First-principles data

We ran HSE12 on InSb3N2As2 (P3m1) (remark: doubtful: it relaxed to a cell whose proportions differ from the given one's by over 8%) and found that its volume is 28.4 Å3/atom.
When tetragonal Cs₂ZnF₅ (P4/mmm, tetragonal) is calculated with LDA, the ΔE_f is -2.51 eV atom⁻¹.
We ran HSE06 on monoclinic Li₂YSbTe₃Se (Pm, monoclinic) (remark: doubtful: it includes the strain energy of another functional's geometry) and found that its excess enthalpy over a mechanical mixture of P2/m Li₂YSbTe₄ and P2/m Li₂YSbSe₄ is -9.219 meV atom⁻¹.
We ran r2SCAN on Al3NP2 (P63mc) (at 2.5 GPa) and found that its volume is 16.4 Å3/atom.
We ran PBEsol on triclinic InB₄PSb₃As (P1, triclinic) and found that its theoretical band gap is 0.58 eV.
We ran BLYP on rhombohedral Na₃Ag₃As₂ (R-3m, rhombohedral) and found that its volume is 25.4 Å3/atom.
When orthorhombic ordered Ta₀.₂Nb₀.₈N (Amm2, orthorhombic) is calculated with HSE06, the theoretical band gap is 0.00 eV.
When orthorhombic WHfSi₂ (Imm2, orthorhombic) is calculated with SevenNet-l3i5 (machine-learned potential) (remark: without LO-TO splitting), the highest optical phonon frequency at Γ is 388 cm⁻¹.
We ran r2SCAN on orthorhombic Mn₂FeB₂ (Cmmm, orthorhombic) and found that its wavenumber of the lowest-lying optical phonon at the Brillouin zone centre (negative if imaginary) is 200.6 cm⁻¹.
When CuAl2SbSe2 (I-4m2) is calculated with PBEsol, the elastic stiffness c44 is 35.73 GPa, the Hill-averaged Poisson ratio is 0.312, the polycrystalline P-wave velocity is 4.692 km s⁻¹, the shear sound speed (polycrystalline) is 2.454 km s⁻¹ and the elastic Debye temperature θ_D is 283.7 K.
When 1T-TiTe2 (P-3m1) (+1.5% uniaxial strain along [1-100], other dimensions held) is calculated with LDA (remark: without LO-TO splitting), the highest optical phonon frequency at Γ is 273 cm⁻¹.
When rhombohedral Sn₃TeSe₈ (R-3m, rhombohedral) is calculated with LDA, the density of states N(E) averaged over approximately E_F ± 0.4 eV is 0.203 states/eV per atom.
When rhombohedral InGaAl₂O₆ (R3m, rhombohedral) is calculated with MACE-MPA-0 (machine-learned potential) (remark: without LO-TO splitting), the highest optical phonon frequency at Γ is 664 cm⁻¹.
We ran OFR2 on Ta2Al3Sn (Fmmm) and found that its theoretical band gap is 0.00 eV.
When orthorhombic Rb₄Au₄Se₃S (Imm2, orthorhombic) is calculated with PBEsol, the electron effective mass is 0.37 m0.
We ran r²SCAN+rVV10 on trigonal ZrMoSe₃Te (P3m1, trigonal) (at 4 GPa) and found that its wavenumber of the lowest-lying optical phonon at the Brillouin zone centre (negative if imaginary) is 28.93 cm⁻¹.
We ran AM05 on Hf3Si2 (P4/mbm) (-3% biaxial strain in the (110) plane) and found that its volume is 16.8 Å3/atom.
We ran PBEsol on rhombohedral Cu₂InN (R-3m, rhombohedral) and found that its theoretical band gap is 0.00 eV.
We ran PBEsol on tetragonal LaMg₂Cu₂ (I4/mmm, tetragonal) and found that its ΔE_f is -0.11 eV atom⁻¹.
When trigonal Be₃MgS₃Se (P3m1, trigonal) is calculated with BLYP+U, the bulk modulus B_0 is 70 GPa.
When monoclinic Rb₂BaSn₂Te₄ (C2/m, monoclinic) (on the lattice of Cs2BaSn2Te4) is calculated with r2SCAN (remark: without LO-TO splitting), the highest optical phonon frequency at Γ is 157 cm⁻¹.
We ran HSE06 on tetragonal V₂MoIr (P4/mmm, tetragonal) and found that its ΔE_f is -0.41 eV atom⁻¹.
We ran LDA on Hf2PdSb3 (P-4m2) and found that its density of states N(E) averaged over approximately E_F ± 0.4 eV is 0.520 states/eV per atom.
We ran r²SCAN+rVV10 on tetragonal RhPdNi₂Ge₂ (P4mm, tetragonal) and found that its ΔE_f is -0.45 eV atom⁻¹.
We ran PBEsol on MgNa2SnS4 (I-4) (remark: doubtful: it relaxed to a cell whose proportions differ from the given one's by over 8%) and found that its elastic Debye temperature θ_D is 194.3 K.
We ran PBEsol on La4CdNiO4 (Cmmm) and found that its shear sound speed (polycrystalline) is 1.608 km s⁻¹ and its elastic Debye temperature θ_D is 195.8 K.
When tetragonal Cs₂KZrOBr₅ (I4mm, tetragonal) is calculated with r2SCAN (remark: doubtful), the electron effective mass is 1.94 m0.
When Sc2Te3 (Immm) is calculated with LDA (remark: without LO-TO splitting), the highest optical phonon frequency at Γ is 242 cm⁻¹.
When tetragonal CaIrNiP₂ (I-4m2, tetragonal) is calculated with LDA, the volume is 14.6 Å3/atom.
When layered lithium niobite is calculated with PET-MAD-S 1.6+D3(BJ) (machine-learned potential), the volume is 9.4 Å3/atom. In experiments on it, the volume is 9.66 Å³/atom (diffraction).
We ran PET-MAD-S 1.6 (machine-learned potential) on tetragonal TiHfSb (I4/mmm, tetragonal) and found that its ΔE_f is -0.45 eV atom⁻¹.
We ran r²SCAN+rVV10 on tetragonal HfTiAuCu (P4mm, tetragonal) and found that its volume is 16.5 Å3/atom.